{"formula": "Ta3NbAl4", "sg": "I4/mmm", "xc": "PBE", "volume [Å³ per atom]": 16.8}
{"formula": "Re2ZrO8", "sg": "P-3m1, No. 164", "case": "cell parameters taken from ZrMo2O8", "xc": "PBE+D3(BJ)", "density of states within about 0.4 eV of the Fermi level [states/eV per atom]": 0.415}
{"formula": "In3Ag6Ni2Sr", "sg": "P6/mmm, No. 191", "xc": "PBE", "largest spin moment on one atom [μB]": 0.000}
{"formula": "BiVLi2O6", "sg": "R3, No. 146", "xc": "PET-OMAD-S+D3(BJ) (machine-learned potential)", "elastic constant C44 [GPa]": 32.08, "Poisson's ratio (Hill average)": 0.266, "longitudinal speed of sound in a polycrystal [km/s]": 4.889, "transverse speed of sound in a polycrystal [km/s]": 2.760, "elastic Debye temperature [K]": 417.5}
{"formula": "Ti3HfO8", "sg": "Cm, No. 8", "case": "P = 20 GPa", "xc": "MACE-MPA-0 (machine-learned potential)", "volume [Å³ per atom]": 11.3}
{"formula": "SrHg2PAs", "sg": "P4mm", "xc": "r2SCAN", "density [g/cm³]": 7.007, "mean distance to the nearest neighbour [Å]": 2.762, "lattice constant a [Å]": 4.454, "lattice constant c [Å]": 7.105, "mean distance from the Hg site to its 8 nearest neighbours [Å]": 2.974}
{"formula": "Sc2YLaO6", "sg": "P-3m1, No. 164", "xc": "LDA", "mean electron mass [electron masses]": 0.94}
{"formula": "ZrHfCl8", "sg": "P2, No. 3", "case": "-0.75% (001) biaxial strain", "xc": "r2SCAN+D3(BJ)", "volume [Å³ per atom]": 26.7}
{"formula": "CrNi3Na3O8", "sg": "R-3m, No. 166", "xc": "PBE+U", "volume [Å³ per atom]": 11.1}
{"formula": "MnO", "sg": "I-4m2, No. 119", "xc": "PBE", "volume [Å³ per atom]": 12.9, "expt.": "MnO (Fm-3m): volume = 10.97 Å³/atom (diffraction)"}
{"formula": "Ga4CuRu", "sg": "Pmmm, No. 47", "xc": "MACE-MPA-0 (machine-learned potential)", "volume [Å³ per atom]": 16.0}
{"formula": "skippenite (Bi2Se2Te)", "sg": "R-3m, No. 166", "xc": "LDA", "calculated band gap [eV]": 0.42, "expt.": "Bi2Se2Te (alloy, R-3m): band gap = 0.25 eV (ARPES at 10-80 K)"}